## SnAuAg4 (space group C2), -3.6% uniaxial strain parallel to [001]
r²SCAN+SOC results
density of states within about 0.2 eV of the Fermi energy: 0.272 states/eV per atom
uniaxial stress (+ tensile, − compressive): -2.406 GPa

## RhCr (space group Pmma), under 4 GPa
r²SCAN+rVV10 results
V/N: 12.3 Å³ per atom

## Zn3Si (space group Pmmm)
PBEsol results
bulk modulus: 90 GPa

## zinc monosulfide (space group R3m), ε_biax = +3% in the (0001) plane
r²SCAN+D3(BJ)-ATM results
V/N: 20.2 Å³ per atom
experiment: unstrained ZnS (8-layer polytype, P63mc): volume = 19.71 Å³/atom (diffraction)

## Dy2CN2O2 (space group P-3m1)
PBEsol results
density of states within about 0.2 eV of the Fermi energy: 1.902 states/eV per atom
spin polarization P close to the Fermi level: -100 %
maximum site-projected spin moment: 4.824 μB

## Ge2Si3C2 (space group R3m)
MACE-MPA-0 (machine-learned potential) results
remark: without LO-TO splitting
highest optical phonon frequency at Γ: 678 cm⁻¹

## tetragonal TiSnO3
r2SCAN results
GH: 39.31 GPa
E_Hill: 100.8 GPa
c11: 196.7 GPa
c12: 90.54 GPa
c13: 56.22 GPa
c33: 58.69 GPa

## HfSnSiGeO7 (space group P1)
PBEsol results
remark: without LO-TO splitting
highest optical phonon frequency at Γ: 918 cm⁻¹

## Pt3Co3Ru3VTa2 (space group P-1)
PET-OMat-S (machine-learned potential) results
GH: 147.5 GPa
E_Hill: 366.8 GPa
highest phonon frequency at q = 0 for the cell used in the calculation: 247.1 cm⁻¹
E_mix (ref. VRuCoPt and TaRuCoPt, both Pmmm): 11.76 meV atom⁻¹
ν_VRH: 0.244
isotropic aggregate VP: 5.438 km/s

## Sn2TiSe6 (space group C2/m), -3.6% uniaxial strain parallel to [010]
r²SCAN+D3(BJ) results
lattice constant a: 14.11 Å
length of lattice vector b: 3.602 Å
unit cell dimension c: 9.092 Å
density ρ: 5.660 g/cm³
mean nearest-neighbour distance: 2.617 Å
smallest first-neighbour distance of selenium: 2.569 Å

## GaAgMgSe3 (space group Cm)
PBEsol results
remark: doubtful: the gap is so narrow that the bands may be inverted
hole conductivity effective mass (directional harmonic mean): 0.764 m_0

## HfTlS2Cl (space group P2_1/m), -3% uniaxial strain parallel to [010]
LDA results
computed smallest direct gap: 1.243 eV

## B2 GaCo
LAK results
density of states within about 0.2 eV of the Fermi energy: 0.585 states/eV per atom
avg. Fermi velocity vF: 2.431 10⁵ m/s

## Li2TlGaTe4 (space group I-4), +1% uniaxial strain along [001]
PBEsol results
computed band gap: 1.00 eV

## AgKO2 (space group C2/c), ε_biax = +0.5% in the (001) plane
r²SCAN+D4 results
elastic strain energy: 0.160 meV atom⁻¹
mean in-plane stress σ∥ (positive = tensile): 0.269 GPa

## copper zinc tin sulphide (space group I-4), -4.5% axial strain along [001] at fixed cross-section
HSE06 results
computed band gap: 1.36 eV